Computed values

DFT (PBEsol) predicts that a (112̄0)-oriented ZnHfN₂ surface (R3̄m, rhombohedral) (9.9 Å film) has an E_vac − E_VBM of 4.33 eV.

r2SCAN+D3(BJ) gives SbAsO₃ (P2₁/c, monoclinic) a cell volume per atom of 16.0 Å^3/atom. Experiment gives it a volume of 16.33 Å³/atom (diffraction).